{"formula": "rhombohedral Zr₅Si₄", "sg": "R3̄m, rhombohedral", "case": "ε_biax = +2.25% in the (0001) plane, all other strains zero", "xc": "r2SCAN", "density of states within about 0.2 eV of the Fermi level [states/eV per atom]": 0.351, "mean in-plane stress, positive in tension [GPa]": 5.040}
{"formula": "monoclinic CoNiSi₂", "sg": "P2₁/m, monoclinic", "xc": "optB88-vdW", "theoretical band gap [eV]": 0.00}
{"formula": "hexagonal MgSc₂SnO₆", "sg": "P6̄m2, hexagonal", "xc": "optPBE-vdW", "volume [Å³/atom]": 12.4}
{"formula": "tetragonal UPb", "sg": "P4/mmm, tetragonal", "xc": "PBEsol", "net magnetic moment [μB/atom]": 1.54}
{"formula": "rock-salt baria", "measured": "smallest direct gap = 3.98 eV (NaCl type, single crystal, 2 K, direct gap at X point)", "xc": "LDA", "theoretical smallest direct gap [eV]": 1.698}
{"formula": "tetragonal Sr₂PdH₄", "sg": "I4/mmm, tetragonal", "case": "at the lattice parameters of Ca₂PdH₄", "xc": "SOGGA11", "shear modulus (Hill average) [GPa]": 31.69, "Young's modulus (Hill average) [GPa]": 81.83, "elastic constant C11 [GPa]": 108.6, "elastic constant C12 [GPa]": 44.95, "elastic constant C13 [GPa]": 46.36}
{"formula": "Cu2HgSiO4", "sg": "Pmn21", "case": "-0.75% uniaxial strain along [010]", "xc": "MACE-MPA-0 (machine-learned potential)", "energy relative to the unstrained cell [meV/atom]": 0.108, "uniaxial stress, positive in tension [GPa]": -0.382}
{"formula": "tetragonal VNi₂Al", "sg": "P4/mmm, tetragonal", "case": "ε_biax = +2% in the (001) plane", "xc": "r2SCAN", "volume [Å³/atom]": 11.8}
{"formula": "Ag2Cu3", "sg": "I4/mmm", "xc": "r2SCAN", "density of states within about 0.2 eV of the Fermi level [states/eV per atom]": 0.277}
{"formula": "rhombohedral NaHoO₂", "sg": "R3̄m, rhombohedral", "xc": "r2SCAN50", "largest spin moment on one atom [μB]": 3.947}
{"formula": "orthorhombic GaO (gallium(II) oxide)", "sg": "Imm2, orthorhombic", "xc": "r2SCAN", "transverse speed of sound in a polycrystal [km/s]": 3.084, "elastic Debye temperature [K]": 409.7}
{"formula": "rhombohedral InAlO₃", "sg": "R3c, rhombohedral", "case": "ε_biax = -0.5% in the (0001) plane", "xc": "GW (G0W0 from r2SCAN)", "theoretical smallest direct gap [eV]": 4.595}
{"formula": "triclinic C₈H₁₀N₂O₆", "sg": "P1, triclinic", "case": "P = 1.5 GPa", "xc": "r2SCAN+D3(BJ)", "mean electron effective mass [m_e]": 3.91}
{"formula": "trigonal SiC (carborundum)", "sg": "P3m1, trigonal", "case": "sheared by +0.75% between the [112̄0] and [0001] axes", "measured": "SiC (6H, P63mc): hole mass = 1 m_e (p-type, Hall measurements)", "xc": "PBEsol", "hole mass (harmonic mean over directions) [m_e]": 0.639, "median energy of the optical transitions [eV]": 7.180, "energy relative to the unstrained cell [meV/atom]": 0.287, "shear stress [GPa]": 1.188}
{"formula": "Al3B3N3SbP2", "sg": "P31m", "case": "-0.75% biaxial strain in the (0001) plane", "xc": "GW (G0W0 from HSE06)", "onset of strong absorption (10 per μm) [eV]": 3.682, "reflectance at 589 nm [%]": 22.99, "refractive index at 589 nm": 2.841, "extinction coefficient at 589 nm": 0.062, "refractive index at 193 nm": 2.620, "extinction coefficient at 193 nm": 1.851}
{"formula": "tetragonal Zn₈Pb", "sg": "I4/mmm, tetragonal", "xc": "SevenNet-l3i5 (machine-learned potential)", "elastic constant C11 [GPa]": 31.72, "elastic constant C12 [GPa]": 99.10, "elastic constant C13 [GPa]": 51.43, "elastic constant C33 [GPa]": 76.26, "elastic constant C44 [GPa]": -11.85}
{"formula": "rhombohedral Pb₃SnHgTe₅", "sg": "R3m, rhombohedral", "xc": "PBEsol", "formation energy [eV/atom]": -0.28}
{"formula": "LaIrCoO6", "sg": "P312", "case": "at 2 GPa", "xc": "r2SCAN", "volume [Å³/atom]": 12.6}
{"formula": "LiMgPdSn-type TiFeCoAl", "xc": "PBEsol", "shear modulus (Hill average) [GPa]": 133.6, "Young's modulus (Hill average) [GPa]": 329.7, "elastic constant C11 [GPa]": 388.5, "elastic constant C12 [GPa]": 115.8, "elastic constant C44 [GPa]": 131.8, "Poisson's ratio (Hill average)": 0.234}
{"formula": "Fe2InSi", "sg": "P4/mmm", "case": "no spin", "xc": "PBEsol", "energy relative to the ferromagnetic start [meV per Fe atom]": 17.03}
{"formula": "triclinic C₁₉Cr₂Fe₃O₁₉Sb₂", "sg": "P1̄, triclinic", "case": "-1% strain applied along the [010] axis", "measured": "unstrained C19Cr2Fe3O19Sb2 (P-1): volume = 16.67 Å³/atom (293 K, diffraction)", "xc": "rVV10", "remark": "doubtful: the cell isn't fully relaxed", "volume [Å³/atom]": 15.6}
{"formula": "tetragonal Mn₃Pd₄In", "sg": "I4/mmm, tetragonal", "xc": "r2SCAN", "remark": "not the ground state; doubtful: it includes the strain energy of another functional's geometry", "formation energy [eV/atom]": -0.51}
{"formula": "tetragonal YGa₂Sb", "sg": "P4/mmm, tetragonal", "xc": "SevenNet-l3i5 (machine-learned potential)", "formation energy [eV/atom]": -0.49}
{"formula": "tetragonal Mg₅Y₃", "sg": "I4/mmm, tetragonal", "case": "at the lattice parameters of Mg₅Sc₃", "xc": "SOGGA11", "density of states within about 0.2 eV of the Fermi level [states/eV per atom]": 0.762}
{"formula": "Pt3Al", "sg": "Cmmm", "xc": "MS-B86bl", "density of states within about 0.2 eV of the Fermi level [states/eV per atom]": 0.462, "mean Fermi velocity [10⁵ m/s]": 4.877}
{"formula": "Sr2SH2", "sg": "P-3m1", "case": "+6.75% shear strain between [1-100] and [0001]", "xc": "HSE06+BSE", "median energy of the optical transitions [eV]": 5.713}
{"formula": "tetragonal YTaN₂O", "sg": "P4mm, tetragonal", "case": "P = 2.5 GPa", "xc": "HSE06", "change in volume [%]": -5.777}
{"formula": "Sc5Ta4S", "sg": "I4/mmm", "xc": "PBEsol", "bulk modulus [GPa]": 93}
{"formula": "D019 MoCo₃", "sg": "P6₃/mmc, hexagonal", "xc": "TM", "net magnetic moment [μB/atom]": 0.26}
{"formula": "Pd6Cu", "sg": "C2/m", "xc": "HSE06", "theoretical band gap [eV]": 0.00}
{"formula": "monoclinic Ir₂NiCu₂Al₅", "sg": "Cm, monoclinic", "case": "ε_biax = -1.5% in the (010) plane", "xc": "r2SCAN", "longest distance from Cu to its first shell of neighbours [Å]": 2.797, "strain normal to the (010) plane [%]": 0.794}
{"formula": "triclinic C₁₄H₁₈Br₂At₂N₂", "sg": "P1̄, triclinic", "case": "P = 4.5 GPa", "xc": "r2SCAN", "lattice constant a [Å]": 6.821, "lattice constant b [Å]": 7.778, "lattice constant c [Å]": 8.669, "density [g/cm³]": 3.448, "mean distance to the nearest neighbour [Å]": 1.280, "shortest distance from C to its first shell of neighbours [Å]": 1.076}